PtS₈Sn₂Zr (C2/m)
functional: TM
mean electron effective mass: 0.41 m_e

AlLu₄Mg₃ (P4/mmm), ε_biax = +2.4% in the (001) plane, all other strains zero
functional: r2SCAN
calculated band gap: 0.0 eV

NbO₄Sr₂ (I4/mmm)
functional: HSE06
remark: without LO-TO splitting
highest zone-center phonon frequency: 636 cm-1

Ge₂Si₃Sn₂ (R3m), -1.6% biaxial strain parallel to (0001)
functional: GFN1-xTB (tight binding)
energy relative to the unstrained cell: 4.718 meV/atom
mean in-plane stress, positive in tension: -1.818 GPa

CaPt₄Sb₄Sr (P4mm), +4.5% biaxial strain parallel to (001)
functional: HSE06
calculated band gap: 0.0 eV

Ir₃Ti₄ (R-3)
functional: PET-OMat-S (machine-learned potential)
elastic constant C44: 30.13 GPa
Poisson's ratio (Hill average): 0.426
longitudinal speed of sound in a polycrystal: 4.399 km/s
transverse speed of sound in a polycrystal: 1.582 km/s
elastic Debye temperature: 216.2 K

Hg₂O₄S (P2/c), -0.8% axial strain in the [010] direction
functional: rev-vdW-DF2
volume: 17 Å³/atom
lab value: unstrained Hg2O4S (P2/c): volume = 16.61 Å³/atom (diffraction)

FNa₃Te (Pm-3m), +1% biaxial strain parallel to (001)
functional: LMBJ
calculated band gap: 4.6 eV

NbReSe4, sheet
functional: LDA
electron affinity: 4.3 eV

Ga₃Ti (Pm-3m)
functional: PBEsol
formation energy: -0.4 eV/atom

FeHf₂Ir₃ (Cmmm), -0.75% axial strain in the [001] direction
functional: PBEsol
volume: 15 Å³/atom

MgTe (R-3m)
functional: r2SCAN+D3(BJ)
bulk modulus: 21 GPa

B₂BaO₇Sc₂ (Cmcm)
functional: HSE06
density: 3.658 g/cm³
mean distance to the nearest neighbour: 1.671 Å
lattice constant a: 12.66 Å
lattice constant b: 8.487 Å
lattice constant c: 6.099 Å
mean distance from the Sc site to its 4 nearest neighbours: 2.008 Å

AlIn₅P₆ (C2/m)
functional: PBEsol
mean distance from the Al site to its 6 nearest neighbours: 2.570 Å

Ba₂S₅SnSr₂ (P1), ordered, space group P1, 50% unlike pairs
functional: PBEsol
remark: doubtful: the cells may differ in a second way, such as a distortion that only some of them made, so their differences needn't come from the stated change
energy relative to the Cm order: -8.891 meV/atom

NbCo (Pnma)
functional: HISS
volume: 14 Å³/atom

Cu4AgAl5 (P4/mmm)
functional: r2SCAN
density of states within about 0.2 eV of the Fermi level: 0.309 states/eV per atom

HfRh₅Y₄ (P4/mmm)
functional: r2SCAN
formation energy: -0.9 eV/atom

AgAlO₂ (R3m)
functional: PBEsol
formation energy: -1.6 eV/atom

H₄Mg₂Pd (I4/mmm)
functional: PBEsol
elastic constant C33: 189.2 GPa
elastic constant C44: 41.43 GPa
Poisson's ratio (Hill average): 0.266
longitudinal speed of sound in a polycrystal: 5.706 km/s
transverse speed of sound in a polycrystal: 3.224 km/s
elastic Debye temperature: 515.1 K

BiF₆Ir (R-3)
functional: PBEsol
volume: 15 Å³/atom

CuFe₃ (P6₃/mmc)
functional: PBEsol
lattice constant a: 4.958 Å
lattice constant c: 4.031 Å
density: 8.944 g/cm³
mean distance to the nearest neighbour: 2.415 Å

Cu₆Se₈SnW (F-43m)
functional: PET-OMAD-S (machine-learned potential)
shear modulus (Hill average): 18.30 GPa
Young's modulus (Hill average): 49.18 GPa
elastic constant C11: 68.40 GPa
elastic constant C12: 44.56 GPa
elastic constant C44: 24.39 GPa
Poisson's ratio (Hill average): 0.344

AsNaSn (P6₃mc)
functional: PBEsol
remark: doubtful: the gap is so narrow that the bands may be inverted
mean electron effective mass: 0.24 m_e